At the B3PW91 level, BiAsTe3 (space group C2/m) shows a computed direct band gap of 0.887 eV.
At the HSE level, AgBC<sub>4</sub>N<sub>3</sub>P (space group R3m, No. 160) (-2.4% uniaxial strain along [11-20]) shows a computed direct band gap of 5.184 eV, an elastic strain energy of 0.576 meV/atom and an applied uniaxial stress (σ > 0 for tension) of -0.314 GPa.
At the DD-r2SCANH level, AlGaHgSe<sub>3</sub>Te (space group P1, No. 1) shows a computed direct band gap of 2.134 eV.
According to OFR2, HgO<sub>6</sub>Pb<sub>5</sub> (space group C2/m, No. 12) has a computed direct band gap of 0.871 eV.
According to LDA, CdLi<sub>2</sub>S<sub>2</sub>SiTe<sub>2</sub> (space group C2, No. 5) has a computed direct band gap of 1.760 eV.
According to HSE, orthorhombic Sr2HgAsSb (space group #36) ((001) biaxial strain, ε_∥ = +1%, ε_⊥ = 0) has a computed direct band gap of 0.424 eV, an elastic strain energy of 1.812 meV/atom and a mean in-plane stress σ<sub>∥</sub> (positive = tensile) of 0.982 GPa.
At the LDA level, wurtzite cadmium selenide shows a computed direct band gap of 0.359 eV. In experiments on CdSe (P63mc), the band gap is 1.74 eV (hexagonal).
At the HSE level, ordered Hf<sub>0.75</sub>Zr<sub>0.25</sub>O<sub>2</sub> (space group P-4m2, No. 115) shows a computed direct band gap of 6.081 eV.
According to DD-RSH-CAM, LiO2Br (space group P42/ncm) (-1.2% biaxial strain in the (001) plane) has a computed direct band gap of 4.930 eV.
At the r2SCAN0 level, sodium indate (NaInO<sub>2</sub>) (space group R-3m, No. 166) (-2.4% uniaxial strain along [1-100]) shows a computed direct band gap of 4.808 eV. When NaInO2 (R-3m) is measured, the optical gap is 3.85 eV (from a Tauc plot, at an unstated temperature, by diffuse reflectance, on a powder).
At the DD-RSH-CAM level, Al<sub>2</sub>O<sub>5</sub>Sr<sub>2</sub> (space group Immm, No. 71) shows a computed direct band gap of 6.219 eV.
At the LC-ωPBE level, MgCdHg2Se4 (space group P-1) (+2.4% biaxial strain in the (010) plane) shows a computed direct band gap of 6.649 eV.
According to LDA, CdCl<sub>6</sub>RbSb (space group P312, No. 149) (+2.4% biaxial strain in the (0001) plane) has a computed direct band gap of 3.304 eV.
At the HSE level, GeSe<sub>4</sub>SrZn (space group Ama2, No. 40) shows a computed direct band gap of 2.586 eV.
According to DD-RSH-CAM, monoclinic Cu<sub>2</sub>S<sub>3</sub>Si has a computed direct band gap of 3.027 eV. When Cu2S3Si (Cc) is measured, the band gap is 2.56 eV (powder).
According to HSE06+D3(BJ), C6H2B2Cl2Se4 (space group P-1) (-3% biaxial strain in the (001) plane, other dimensions held) has a computed direct band gap of 3.842 eV.